DFT results

Q: What does r2SCAN give for baddeleyite-type TaNO (+1.6% biaxial strain in the (010) plane)?
A: The volume is 10.9 Å³/atom.
In experiments on unstrained TaNO (P21/c), the volume is 10.66 Å³/atom (diffraction).

Task: estimate the SCAN result for monoclinic Ta$_4$AlGa$_3$B$_4$ in Cm (remark: doubtful: it includes the strain energy of another functional's geometry).
Answer: energy of mixing from TaAlB and TaGaB in the Cmcm structure -4.164 meV/atom

Task: estimate the PBEsol+DMFT result for monoclinic V$_2$CdCl$_6$ in C2/m (remark: not the ground state).
Answer: largest lasting moment of a d shell in the paramagnet 2.976 μB and largest instantaneous moment of a d shell 3.049 μB

Task: estimate the r²SCAN+D3(BJ) result for rhombohedral LaFBrI in R3m.
Answer: volume 29.2 Å³/atom

Task: estimate the PBEsol result for KRb₃Mg₄Bi₄ in I4mm.
Answer: bulk modulus 20 GPa

Q: What does SevenNet-l3i5 (machine-learned potential) give for tetragonal BeZnS$_2$ in I$\bar{4}$2d (remark: without LO-TO splitting)?
A: The top optical phonon is 543 cm-1.

Q: What does AM05 give for BaPt4Cd in F-43m?
A: The volume is 19.0 Å³/atom.

Task: estimate the r2SCAN result for wurtzite CdSe in P63mc (at 8 GPa).
Answer: lattice constant a 4.169 Å, lattice constant c 6.835 Å, density 6.179 g/cm³, mean distance to the nearest neighbour 2.556 Å, shortest distance from Cd to its first shell of neighbours 2.556 Å and longest distance from Cd to its first shell of neighbours 2.557 Å
Experimentally, CdSe (cadmoselite, P63mc) at ambient pressure has a density of 5.6738 g/cm³ (X-ray density). Experimentally, CdSe (hexagonal, P63mc) at ambient pressure has a = 4.3, c = 7.02 Å (single crystal).

Q: What does PET-OMAD-S (machine-learned potential) give for Mg2LaYPd2Si4 in C222?
A: The shear modulus (Hill average) is 55.45 GPa, the Young's modulus (Hill average) is 140.2 GPa, the highest zone-centre vibration of the computed cell is 452.5 cm⁻¹, the energy of mixing from MgLaPdSi2 and MgYPdSi2 in the I-4m2 structure is 6.918 meV/atom, the Poisson's ratio (Hill average) is 0.264 and the longitudinal speed of sound in a polycrystal is 5.607 km/s.

Task: estimate the HSE03 result for orthorhombic SrPdAl$_3$ in Fmm2.
Answer: calculated band gap 0.00 eV

Q: What does vdW-DF3-opt2 give for rhombohedral CdBi$_4$Sb$_4$Se in R3m (remark: doubtful: it includes the strain energy of another functional's geometry)?
A: The energy of formation is 0.05 eV/atom.

Q: What does rev-vdW-DF2 give for orthorhombic Pt$_2$Cu$_3$Ag$_3$ in Fmmm?
A: The energy of formation is 0.00 eV/atom.

Q: What does HSE06 give for tetragonal V$_2$Ag$_3$Zn in P4/mmm (on the lattice of V2Pt3Zn)?
A: The calculated band gap is 0.00 eV.

Task: estimate the PBEsol result for chalcopyrite CdGeP2 in I-42d.
Answer: volume 22.1 Å³/atom
In the lab, CdGeP2 (I-42d) shows a volume of 22.15 Å³/atom (diffraction).

Task: estimate the PET-MAD-S 1.6+D3(BJ) (machine-learned potential) result for orthorhombic Cd$_3$Hg$_3$Se$_2$Te$_4$ in C222.
Answer: transverse speed of sound in a polycrystal 1.360 km/s and elastic Debye temperature 142.8 K

Task: estimate the SCAN+rVV10 result for monoclinic SiSe$_2$ in P2$_1$/c.
Answer: volume 26.6 Å³/atom
In experiments on SiSe2 (Ibam), the volume is 28.28 Å³/atom (diffraction).

Q: What does rVV10 give for trigonal HfPbS$_3$Te in P3m1?
A: The energy of formation is -0.85 eV/atom.

Task: estimate the r2SCAN result for hexagonal Rh$_3$Al in P6$_3$/mmc (on the lattice of Rh3In).
Answer: mean distance to the nearest neighbour 2.765 Å and mean distance from the Al site to its 12 nearest neighbours 2.774 Å

Task: estimate the r²SCAN+rVV10 result for Cs2KRbSe2 in P-4m2.
Answer: calculated smallest direct gap 2.081 eV

Task: estimate the r2SCAN result for rhombohedral Ti$_2$Mn$_3$Fe in R$\bar{3}$m (on the lattice of Sc2Mn3Fe) (remark: doubtful).
Answer: net moment 0.93 μB/atom

Task: estimate the N12 result for cubic Sr$_6$AlFeO$_2$ in Fm$\bar{3}$m (remark: doubtful: the cell and its end members may not have kept one structure).
Answer: energy of mixing from Sr3AlO and Sr3FeO in the Pm-3m structure 0.319 meV/atom

Task: estimate the HSE06+D3(BJ) result for triclinic Ga$_2$SeS in P1.
Answer: energy of formation -0.75 eV/atom

Q: What does HSE06 give for orthorhombic ZrSi$_2$C$_3$ in Imm2 (-2.4% biaxial strain in the (100) plane)?
A: The longest distance from Zr to its first shell of neighbours is 2.177 Å and the strain normal to the (100) plane is 1.144 %.

Q: What does DD-RSH-CAM give for ScC3O6H3 in R3m (on the lattice of YC3O6H3)?
A: The calculated smallest direct gap is 7.564 eV.